{"compound": "Pd2AuGaO5", "space_group": "Pm", "method": "r2SCAN", "D_calc [g/cc]": 8.35, "formation energy ΔEcp relative to the most competing phases [meV/atom]": 72, "E_coh [eV atom⁻¹]": 4.01, "DOS at EF [per eV per atom]": 0.10}
{"compound": "C1 Ca1 F1 Sc1", "space_group": "R3m", "method": "r2SCAN", "heat of formation [eV atom⁻¹]": -1.61}
{"compound": "ThCr2Si2-type BaFe2As2", "experiment": "bulk modulus = 65.7 GPa (tetragonal ThCr2Si2-type, 300 K, high-pressure synchrotron powder XRD)", "method": "PBEsol", "B0 [GPa]": 76}
{"compound": "Mg1 O6 Ti3", "space_group": "R3", "method": "r2SCAN", "cell volume per atom [Å³ per atom]": 10.3}
{"compound": "TiTcO4", "space_group": "P-421m", "method": "r2SCAN", "shear modulus [GPa]": 104, "E-modulus [GPa]": 272}
{"compound": "La3Mn2Os3O14", "space_group": "C2", "method": "r2SCAN+U", "max. atomic moment [Bohr magnetons]": 4.07, "μ0M [T]": 0.00, "energy gain of the FM state over the most stable alternative spin configuration [meV per magnetic atom]": -40}
{"compound": "Mo1 Ni2 O6", "space_group": "P-1", "method": "r2SCAN+U", "heat of formation [eV atom⁻¹]": -1.39}
{"compound": "GdBi3O6", "space_group": "Cm", "method": "r2SCAN+rVV10", "D_calc [g/cc]": 8.66, "formation energy ΔEcp relative to the most competing phases [meV/atom]": 16, "E_coh [eV atom⁻¹]": 4.86}
{"compound": "spinel V3O4(100)", "method": "r2SCAN", "surface formation energy [J/m^2]": 1.48}
{"compound": "Bi1 O4 Ru1", "space_group": "Pna2_1", "method": "r2SCAN", "B0 [GPa]": 102}
{"compound": "Ag1 Cu1 Ge1 Te4 Zn1", "space_group": "I-4", "method": "r2SCAN+rVV10", "heat of formation [eV atom⁻¹]": -0.18}
{"compound": "Al2 Fe1 Rh1", "space_group": "Pmmn", "method": "r2SCAN", "remark": "the magnetic order is undecided", "magnetic moment per atom [μ_B/atom]": 0.60}
{"compound": "Be2(BO3)(NO3)", "space_group": "P1", "method": "r2SCAN+rVV10", "D_calc [g/cc]": 2.18, "formation energy ΔEcp relative to the most competing phases [meV/atom]": -24, "E_coh [eV atom⁻¹]": 5.57}
{"compound": "K1 N12 Sr5 Ti4 V2", "space_group": "P4mm", "method": "r2SCAN", "magnetic moment per atom [μ_B/atom]": 0.00}
{"compound": "Co7Zn", "space_group": "Fm-3m", "method": "r2SCAN", "shear modulus [GPa]": 67, "E-modulus [GPa]": 180}
{"compound": "Cu5InO4", "space_group": "Pbcn", "method": "r2SCAN", "cell volume per atom [Å³ per atom]": 12.4}
{"compound": "Be2C", "space_group": "P63mc", "experiment": "Be2C (Fm-3m): volume = 6.77 Å³/atom (diffraction)", "method": "r2SCANh", "cell volume per atom [Å³ per atom]": 6.7}
{"compound": "Ru1 Se1 Zr1", "space_group": "F-43m", "method": "r2SCAN", "heat of formation [eV atom⁻¹]": -0.78}
{"compound": "C1 Co3 Ni3", "space_group": "P31m", "method": "PBEsol", "magnetic moment per atom [μ_B/atom]": 0.62}
{"compound": "Al2 O4 V1", "space_group": "Imma", "method": "HSE06", "heat of formation [eV atom⁻¹]": -2.95}
{"compound": "Be7 Mg1 S8", "space_group": "C2", "method": "diffusion Monte Carlo on cohesion (with LDA's fixed nodes)", "cohesive energy E_coh from diffusion quantum Monte Carlo [eV atom⁻¹]": 4.33}
{"compound": "Ba2 Bi1 Co1 O5", "space_group": "Pnma", "method": "r2SCAN+U", "max. atomic moment [Bohr magnetons]": 2.67, "μ0M [T]": 0.00, "energy gain of the FM state over the most stable alternative spin configuration [meV per magnetic atom]": -3}
{"compound": "Ge3 N4(110)", "space_group": "I-43d", "method": "r2SCAN", "surface formation energy [J/m^2]": 1.95}
{"compound": "N5 Nb1 Ni1 Ti2", "space_group": "P-6m2", "method": "r2SCAN", "remark": "the magnetic order is undecided", "max. atomic moment [Bohr magnetons]": 0.35, "μ0M [T]": 0.00, "spin polarization ratio at the Fermi energy (absolute value) [%]": 0.00, "energy gain of the FM state over the most stable alternative spin configuration [meV per magnetic atom]": -4}
{"compound": "LiCd3Co4Mn8S16", "space_group": "P-4m2", "system": "double counting: fixed, kelvin: 600", "method": "r2SCAN+DMFT at 600 K with a fixed double counting, paramagnetic", "band gap of the paramagnetic state from DMFT [eV]": 0.0, "maximum persistent local moment μ_loc (one Cartesian component, paramagnetic DMFT) [Bohr magnetons]": 4.36, "maximum DMFT instantaneous local moment √⟨m_z²⟩ [Bohr magnetons]": 4.43}
{"compound": "Au1 Cl1 Te2", "space_group": "Cmcm", "method": "r2SCAN+rVV10", "shear modulus [GPa]": 20, "E-modulus [GPa]": 51}
{"compound": "Cu1 In3 Te5", "space_group": "P3m1", "experiment": "Cu1 In3 Te5 (sphalerite, F-43m): density = 5.94 g/cm³ (directly measured, not X-ray)", "method": "r2SCAN+rVV10", "D_calc [g/cc]": 5.97, "formation energy ΔEcp relative to the most competing phases [meV/atom]": 33, "E_coh [eV atom⁻¹]": 3.09, "DOS at EF [per eV per atom]": 0.16}
{"compound": "YGa3Ge", "space_group": "P-1", "method": "r2SCAN", "cell volume per atom [Å³ per atom]": 19.7}
{"compound": "Mo1 N1 O7 Se1", "space_group": "P2_1/c", "method": "r2SCAN+rVV10", "cell volume per atom [Å³ per atom]": 14.1}
{"compound": "Y6Fe3Ni", "space_group": "P-6m2", "method": "r2SCAN", "calculated bandgap energy [eV]": 0.00}
{"compound": "Ni1 O6 Ta2", "space_group": "R3", "experiment": "Ni1 O6 Ta2 (P42/mnm): volume = 11.33 Å³/atom (diffraction)", "method": "r2SCAN+U", "cell volume per atom [Å³ per atom]": 12.0}
{"compound": "Fe1 Li2 S5 Y2", "space_group": "I4/mmm", "method": "r2SCAN", "cell volume per atom [Å³ per atom]": 20.1}